[r²SCAN] B3 Ta1 (space group C2/m, monoclinic): electron-phonon coupling constant λ = 0.368, electrons' mean free path at 300 K = 12.23 nm
[r²SCAN] Hf2 Ru1 Zn1 (space group P4/mmm, tetragonal): volume = 17 Å³ per atom
[r2SCAN+SOC] Al1 Ga2 In1 Sb4 (space group I-4, tetragonal): electron effective mass = 0.04 electron masses
[MS1] Cs2 F3 K1 (space group I4/mmm, tetragonal): volume = 33 Å³ per atom
[HSE06] Cs3 F1 I2 (space group P-3m1, trigonal): density = 3.982 g/cm³, mean distance to the nearest neighbour = 3.530 Å, lattice constant a = 4.998 Å, lattice constant c = 12.95 Å, mean distance from the I site to its 6 nearest neighbours = 3.808 Å
[sX-LDA] Cd1 S4 Zn3 (space group Pmm2, orthorhombic): calculated smallest direct gap = 2.549 eV; vs measured: Cd0.25Zn0.75S (alloy, P63mc): band gap 3.2 eV (film, optical absorption)
[LDA] Pb3 Se2 Sn3 Te4 (space group C2/m, monoclinic): volume = 30 Å³ per atom
[r2SCAN+D3(BJ)-ATM+SOC] Au2 Cu1 Fr1 Se2 (space group C2/m, monoclinic), uniaxial strain ε = -1% along [010]: calculated smallest direct gap = 1.591 eV